DFT (r2SCAN) predicts that MnAgCu2 [R-3m] (P = 15 GPa) has a D(E) averaged from about 0.4 eV below to about 0.4 eV above E_F of 0.315 states/eV per atom and a maximum spin magnetic moment on a single atom of 3.954 μB.
DFT (LDA) gives Ge4Sb2S7 [R-3m] (remark: doubtful: it includes the strain energy of another functional's geometry) an enthalpy of formation of -0.48 eV/atom.
DFT (r2SCAN) predicts that Sc4RhCo3 [P4/mmm] has a cell volume per atom of 15.4 Å^3/atom.
DFT (r2SCAN) gives NaCuI6 [P-1] an enthalpy of formation of -0.55 eV/atom.
In the lab, GaTe0.5Se0.5 (alloy, monoclinic, C2/m) shows a band gap of 1.8 eV (nanostructure, photoluminescence). evGW@r²SCAN predicts that Ga2TeSe [P3m1] (P3m1 order with 0% unlike pairs) has a computed bandgap of 1.65 eV.
SevenNet-0 (machine-learned potential) gives BaSbH [P1] an incompressibility of 27 GPa.
DFT (PBEsol) predicts that Ca2Ru2N3 [C2/m] has an enthalpy of formation of -0.39 eV/atom.
DFT (PBEsol) predicts that HoCo3Cu2 [P6/mmm] has a cell volume per atom of 13.4 Å^3/atom.
PBEsol+SOC gives RbIn2TiCl6 [R3] a D(E) averaged from about 0.2 eV below to about 0.2 eV above E_F of 0.666 states/eV per atom, a maximum spin magnetic moment on a single atom of 0.872 μB and a largest absolute orbital contribution to an atom's magnetic moment of 0.055 μB.
OFR2 predicts that W5CoRu5Pt [Imm2] has a D(E) averaged from about 0.4 eV below to about 0.4 eV above E_F of 0.855 states/eV per atom.
LAK predicts that La2Sc3GaN6 [Pm] has a computed bandgap of 0.79 eV.
DFT (r2SCAN) predicts that CrFe4Ni3 [C2] (remark: doubtful) has an average distance from the Cr site to its 12 nearest neighbors of 2.554 Å.
MACE-MPA-0 (machine-learned potential) predicts that Cu2Ga2STe3 [Pc] (P1 ordered phase, 42% dissimilar pairs) has a v_t (polycrystal) of 2.024 km s⁻¹ and a Debye temperature from elastic wave velocities of 227.5 K.
PET-OMAD-S (machine-learned potential) gives Pb3HgS4 [P4/mmm] a Hill-averaged shear modulus G_H of 23.37 GPa, a Young's modulus (Voigt–Reuss–Hill average) of 61.40 GPa, a stiffness matrix element C11 of 82.50 GPa, a stiffness matrix element C12 of 52.12 GPa, a stiffness matrix element C13 of 25.94 GPa and a stiffness matrix element C33 of 121.7 GPa.
PET-OMAD-S (machine-learned potential) predicts that SrCu [Pm-3m] has a cell volume per atom of 25.3 Å^3/atom.
WC gives CdVF6 [Fm-3m] (spin-paired calculation) a total energy referenced to the ferromagnetically initialised calculation of 257.5 meV per V atom.
Measurements on HfS3 (monoclinic ZrSe3-type, P21/m) find a smallest direct gap of 2.3 eV (nanostructure, UV-vis-NIR absorption). HSE06+D3 gives HfS3 [P2_1/m] (uniaxial [010] strain of +1%) a computed smallest valence-to-conduction band gap at the same k-point of 2.041 eV, a strain energy E_s of 0.929 meV atom⁻¹ and a uniaxial normal stress (compression negative) of 1.527 GPa.
DFT (PBEsol) predicts that Cd5Pb2Se7 [R3m] has an enthalpy of formation of -0.46 eV/atom.
PET-MAD-S 1.6 (machine-learned potential) gives Cs2Rb2HgSb2 [R-3m] (ε_biax = +1% in the (0001) plane) a cell volume per atom of 53.4 Å^3/atom.
HSEsol gives Cu4PtNi [Pm] a computed bandgap of 0.00 eV.
hybrid DFT (HSE06) gives PtLi7 [Fm-3m] a computed bandgap of 0.00 eV.
CAM-B3LYP gives KGdTe2 [R-3m] a maximum spin magnetic moment on a single atom of 6.884 μB.
DFT (PBEsol) gives Rh8Cu [I4/mmm] (in the Co8Cu lattice) a mean nearest-neighbour distance of 2.440 Å and an average distance from the Rh site to its 12 nearest neighbors of 2.459 Å.
hybrid DFT (HSE06) gives LaLiIn5 [P4/mmm] a softest optical mode frequency at q = 0 (negative if unstable) of 56.71 cm⁻¹.
DFT (PBEsol) gives Rh3Co2 [Cmmm] a D(E) averaged from about 0.2 eV below to about 0.2 eV above E_F of 1.329 states/eV per atom, an electron spin polarization in an energy window around E_F of 6.02 %, a Hill-averaged shear modulus G_H of 125.8 GPa, a Young's modulus (Voigt–Reuss–Hill average) of 324.2 GPa, a maximum spin magnetic moment on a single atom of 1.763 μB and a Hill-averaged Poisson ratio of 0.288.
PET-OMat-S (machine-learned potential) gives Mg3YLu2Rh2Au [Amm2] (remark: without LO-TO splitting) a top zone-centre optical mode of 290 cm⁻¹.
TASK gives V3Pd7 [C2/m] (spins ferromagnetic) a D(E) averaged from about 0.4 eV below to about 0.4 eV above E_F of 0.951 states/eV per atom, an electron spin polarization in an energy window around E_F of 66.40 % and a maximum spin magnetic moment on a single atom of 2.409 μB.
SOGGA predicts that InFeIr2 [Fm-3m] has a magnetic moment of 1.08 μ_B/atom.
PET-OMat-S (machine-learned potential) gives Al5P4Sb [R3m] (uniaxial [0001] strain of +0.75%) a cell volume per atom of 22.6 Å^3/atom.
DFT (PBEsol) predicts that In3Ga4Sb3As4 [R3m] ((10-10) biaxial strain, ε_∥ = -3%, ε_⊥ = 0) has a strain energy E_s of 22.68 meV atom⁻¹ and a mean in-plane normal stress in the tension-positive convention of -4.561 GPa.
WC predicts that ReO3 [P6/mmm] (in the WO3 lattice) has a D(E) averaged from about 0.2 eV below to about 0.2 eV above E_F of 0.206 states/eV per atom and a Fermi-surface average of v_F of 7.180 10⁵ m/s.
In the lab, InVO4 (Cmcm) shows a volume of 13.53 Å³/atom (diffraction). hybrid DFT (HSE06) predicts that InVO4 [I4_1/a] has a cell volume per atom of 11.0 Å^3/atom.